DFT (LDA) gives L12 Fe3Ge a density of states within about 0.4 eV of the Fermi level of 1.104 states/eV per atom, a spin polarisation near the Fermi level of -52.53 % and a largest spin moment on one atom of 2.036 μB. When it is measured, the ordered moment is 2.2 μB (for Fe, by magnetisation measurements).

vdW-DF-C09 gives a neutral missing copper atom in Cu2YCaGe2 (P-3m1) (simulation box of 24 atoms) a density of states within about 0.4 eV of the Fermi level of 0.526 states/eV per atom.